Simulation summary

Compound, Space group, Case, Functional, Remark, Result, lab value
LaNiBi, F4̄3m, strained +3.6% in shear between [001] and [110], HISS+SOC, without LO-TO splitting, highest Γ-point phonon frequency 142 cm^-1, -
MnPt₇, Fm3̄m, -, HSE06, not the ground state, theoretical bandgap energy 0.00 eV, -
HfNiBi, F4̄3m, biaxially strained by +1.5% in the (110) plane, r²SCAN, without LO-TO splitting, highest Γ-point phonon frequency 187 cm^-1, -
Ta₂Al₃Co₃, C222, -, PBEsol, -, ΔE_f -0.15 eV atom⁻¹, -
HfNbC, R3m, -, PET-OMAD-S (machine-learned potential), -, elastic constant C11 264.6 GPa; elastic constant C12 109.3 GPa; elastic constant C13 76.57 GPa; elastic constant C33 266.4 GPa; elastic constant C44 3.21 GPa, -
ordered Rb₀.₂K₀.₈F, C2/m, -, r²SCAN, -, theoretical bandgap energy 6.79 eV, -
Mg2GaSi, Amm2, -, PET-OMat-S (machine-learned potential), -, volume per atom 19.5 Å³/atom, -
Na₂MnSnBr₆, R3, -, rSCAN, doubtful: it includes the strain energy of another functional's geometry, ΔE_f -1.41 eV atom⁻¹, -
MoMn2Pt, P4/mmm, on the lattice of CrMn2Pt, r²SCAN, "doubtful: a control may not isolate what it is meant to, or may not be quite as described", min. optical phonon freq. at Γ (imag. as negative) 89.64 cm^-1, -
MgCd₅HfO₈, Immm, -, r2SCAN+D3(BJ), -, harmonic mean of the directional hole effective masses 0.840 m₀, -
NaCl-type BaTe, -, -, PBEsol, -, mean electronic dielectric constant ε_∞ 6.243; mean long-wavelength refractive index 2.499; refractive index difference n_e − n_o 0.000, "electronic permittivity = 5.66 (rock-salt), refractive index = 2.44 (at 589 nm)"
Ba₃SeO₆, R3̄, -, PET-OMat-S+D3(BJ) (machine-learned potential), -, bulk modulus B_0 99 GPa, -
SrN₂, I4/mmm, -, rVV10, -, theoretical bandgap energy 0.00 eV, -
TlGaO₂Cl₂, C2/c, -, evGW@r2SCAN, -, theoretical bandgap energy 3.64 eV, -
MgCd₂F₆, P3̄1m, -, PET-MAD-S 1.6+D3(BJ) (machine-learned potential), -, volume per atom 13.0 Å³/atom, -
RbKCaSnO₄, P2/m, +3% biaxial (001) strain at constant perpendicular cell length, HSE06, -, theoretical bandgap energy 3.44 eV, -
Li₃N, Pm3̄m, +3% [001] uniaxial strain, MS-PBEl, -, strain-induced change in total energy 2.985 meV per atom; applied uniaxial stress (σ > 0 for tension) 2.974 GPa, -
GaBr₂I, C2/m, at a pressure of 2 GPa, r2SCAN+D3(BJ), -, min. optical phonon freq. at Γ (imag. as negative) 19.56 cm^-1, -
NaCl-type ScSe, -, -, HSE06, doubtful: it includes the strain energy of another functional's geometry, ΔE (vs. P63/mmc phase) 42.79 meV per atom, -
scheelite-type BaMoO4, I41/a, -, PBEsol, -, volume per atom 16.4 Å³/atom, "volume = 16.67 Å³/atom (298 K, diffraction)"
K₂Cd₂OSe₂, C2/m, +3% biaxial (010) strain at constant perpendicular cell length, SevenNet-0 (machine-learned potential), -, "strain-induced change in total energy 6.991 meV per atom; average in-plane normal stress (+ tensile, − compressive) 1.271 GPa", -
V₂NbMoC₃, R3m, -, SevenNet-l3i5 (machine-learned potential), -, min. optical phonon freq. at Γ (imag. as negative) 89.94 cm^-1, -
AlB2-type NbB2, P6/mmm, "+1.6% biaxial strain in the (10-10) plane, other dimensions held", PBEsol, -, min. optical phonon freq. at Γ (imag. as negative) 399.6 cm^-1, -
W₂TaAl, P4₂/mmc, -, HSE06, doubtful: it includes the strain energy of another functional's geometry, ΔE_f -0.13 eV atom⁻¹, -